First-principles data

rVV10 predicts that SO2 in Pmc21 (remark: without LO-TO splitting) has a highest zone-center phonon frequency of 1163 cm⁻¹. When SO2 (Aea2) is measured, the highest zone-centre phonon is 1322 cm⁻¹ (infrared absorption).
PBEsol+SOC predicts that ThOsH$_6$ in R$\bar{3}$m, #166 (remark: without LO-TO splitting) has a highest zone-center phonon frequency of 2045 cm⁻¹.
PBEsol+D3 predicts that KLaS$_2$ (potassium lanthanum sulfide) in R$\bar{3}$m, #166 (+1.5% uniaxial strain along [1-100]) (remark: without LO-TO splitting) has a highest zone-center phonon frequency of 240 cm⁻¹.
HSE06+D3(BJ) gives CdSn$_3$O$_4$ in Amm2, #38 (-1% biaxial strain in the (001) plane) (remark: without LO-TO splitting) a highest zone-center phonon frequency of 577 cm⁻¹.
DFT (PBEsol) predicts that AgNCO in R$\bar{3}$, #148 (at 4 GPa) (remark: without LO-TO splitting) has a highest zone-center phonon frequency of 2171 cm⁻¹.
DFT (PBEsol) gives TaO (tantalum(II) oxide) in R$\bar{3}$m, #166 (remark: without LO-TO splitting) a highest zone-center phonon frequency of 320 cm⁻¹.
PET-MAD-S 1.6 (machine-learned potential) predicts that MgCd$_4$S$_5$ in R3m, #160 (-3.6% biaxial strain in the (11-20) plane) (remark: without LO-TO splitting) has a highest zone-center phonon frequency of 389 cm⁻¹.
hybrid DFT (HSE06) predicts that CdZn4Se4Te in Imm2 (at 1 GPa) (remark: without LO-TO splitting) has a highest zone-center phonon frequency of 233 cm⁻¹.
DFT (r2SCAN) predicts that Sc$_4$PAs$_3$ in Cmmm, #65 (-3% uniaxial strain along [010]) (remark: without LO-TO splitting) has a highest zone-center phonon frequency of 337 cm⁻¹.
DFT (r2SCAN) predicts that In2Al3P4As in R3m (remark: without LO-TO splitting) has a highest zone-center phonon frequency of 445 cm⁻¹.
PET-OMAD-S (machine-learned potential) predicts that CaAuO$_2$ in C2/m, #12 (remark: without LO-TO splitting) has a highest zone-center phonon frequency of 584 cm⁻¹.
MACE-MPA-0 (machine-learned potential) gives ZrCu$_3$S$_4$ in P$\bar{4}$3m, #215 (remark: without LO-TO splitting) a highest zone-center phonon frequency of 386 cm⁻¹.
r²SCAN+D3(BJ) predicts that PbFCl-type LaSeF in P4/nmm (remark: without LO-TO splitting) has a highest zone-center phonon frequency of 301 cm⁻¹.
DFT (r2SCAN) predicts that Rb$_2$La$_2$SSe$_3$ in P3m1, #156 (remark: without LO-TO splitting) has a highest zone-center phonon frequency of 234 cm⁻¹.
DFT (PBEsol) gives Ga$_3$Al$_5$P$_8$ in R3m, #160 (remark: without LO-TO splitting) a highest zone-center phonon frequency of 473 cm⁻¹.
MACE-MPA-0 (machine-learned potential) predicts that WRh$_4$ in I4/mmm, #139 (remark: without LO-TO splitting) has a highest zone-center phonon frequency of 199 cm⁻¹.